Calculated properties

monoclinic ordered Cs₁.₅Rb₀.₅CuP [#6]
functional: DFT (PBEsol)
mean atomic volume: 30.6 Å3/atom

Be2Ge2P3Bi [C2]
functional: DFT (r2SCAN)
mean atomic volume: 19.7 Å3/atom

tetragonal Au2 La1 Zn2 [#139], uniaxially strained by +1.5% along [001]
functional: MACE-MPA-0 (machine-learned potential)
mean atomic volume: 21.2 Å3/atom

orthorhombic Rh3 Ru1 [#65]
functional: optB86b-vdW
mean atomic volume: 13.7 Å3/atom

orthorhombic ordered In₀.₂Al₀.₈Sb₀.₂As₀.₈ [#44], +1% equibiaxial strain in (001)
functional: PET-OMat-S (machine-learned potential)
mean atomic volume: 26.2 Å3/atom

KCd2InTe4 [I-42m]
functional: r2SCAN+D3(BJ)-ATM
mean atomic volume: 38.2 Å3/atom

rhombohedral C1 Sb1 Zr2 [#166]
functional: PET-OMat-S (machine-learned potential)
mean atomic volume: 18.3 Å3/atom

monoclinic ordered TiSi₀.₅Ge₁.₅ [#8]
functional: DFT (PBEsol)
mean atomic volume: 15.2 Å3/atom

monoclinic ordered MgTe₀.₇₅S₀.₂₅ [#8]
functional: DFT (r2SCAN)
mean atomic volume: 30.7 Å3/atom

GeSi5 [P3m1], -2.25% biaxial strain in the (0001) plane
functional: Tersoff (force field)
mean atomic volume: 19.8 Å3/atom

orthorhombic Si8 Ti1 W3 [#47]
functional: HSE12s
mean atomic volume: 13.4 Å3/atom

monoclinic Se3 Zr1 [#11], uniaxially strained by +1% along [010]
functional: GFN1-xTB (tight binding)
mean atomic volume: 22.1 Å3/atom
measured: unstrained Se3 Zr1 (P21/m): volume 23.89 Å³/atom (diffraction)

orthorhombic Cu2 Sn1 Te3 [#44]
functional: hybrid DFT (HSE06)
mean atomic volume: 29.0 Å3/atom

orthorhombic Ge1 Hf2 O8 Ti1 [#21]
functional: SevenNet-l3i5+D3(BJ) (machine-learned potential)
mean atomic volume: 12.6 Å3/atom

cubic Au3 Te4 V1 [#215]
functional: TM
mean atomic volume: 28.8 Å3/atom

orthorhombic Bi1 Cs1 Na2 [#59], uniaxially strained by -1% along [010]
functional: DFT (r2SCAN)
mean atomic volume: 41.2 Å3/atom

Heusler TiCu₂Al
functional: PET-OMAD-S (machine-learned potential)
mean atomic volume: 13.2 Å3/atom
measured: volume 13.66 Å³/atom (diffraction)

monoclinic Au1 Cu1 Zn4 [#12]
functional: vdW-DF3-opt1
mean atomic volume: 13.9 Å3/atom

orthorhombic Co6 Cr3 Ga2 In1 [#71]
functional: SevenNet-0 (machine-learned potential)
mean atomic volume: 12.3 Å3/atom

rhombohedral Li1 O6 Sc2 Ta1 [#146], +0.75% equibiaxial strain in (0001)
functional: MACE-MPA-0 (machine-learned potential)
mean atomic volume: 12.0 Å3/atom

orthorhombic Al1 Ti1 [#62]
functional: DFT (r2SCAN)
mean atomic volume: 16.1 Å3/atom

CaC₂-III [#12]
functional: optB88-vdW
mean atomic volume: 16.2 Å3/atom
measured: CaC2 (P-1): volume 16.32 Å³/atom (diffraction)

trigonal Cu1 In1 Mg1 Sn1 [#156]
functional: SOGGA
mean atomic volume: 21.4 Å3/atom

tetragonal Ru1 Si3 Sr1 [#107]
functional: LAK
mean atomic volume: 18.3 Å3/atom

MoWSe4 [P-6m2]
functional: PET-OMAD-S+D3(BJ) (machine-learned potential)
mean atomic volume: 18.8 Å3/atom

Mo [Cccm]
functional: DFT (r2SCAN)
mean atomic volume: 16.0 Å3/atom
measured: Mo (Im-3m): volume 15.57 Å³/atom (diffraction)

tetragonal ordered YTiSi₀.₇₅Ge₀.₂₅ [#107]
functional: DFT (PBEsol)
mean atomic volume: 20.1 Å3/atom

monoclinic As2 Ca1 [#11]
functional: DFT (PBEsol)
mean atomic volume: 22.1 Å3/atom

rhombohedral Br1 Cs1 F6 [#166], +2.25% equibiaxial strain in (11-20)
functional: PET-OMat-S+D3(BJ) (machine-learned potential)
mean atomic volume: 19.8 Å3/atom
measured: unstrained Br1 Cs1 F6 (R-3): volume 17.48 Å³/atom (diffraction)

Na2CaSnCl6 [R3]
functional: DFT (LDA)
mean atomic volume: 25.1 Å3/atom

tetragonal Cu2 P4 Sr1 [#139]
functional: PET-MAD-S 1.6 (machine-learned potential)
mean atomic volume: 18.4 Å3/atom

triclinic Mn1 S4 V2 [#2]
functional: DFT (r2SCAN)
remark: not the ground state
mean atomic volume: 17.1 Å3/atom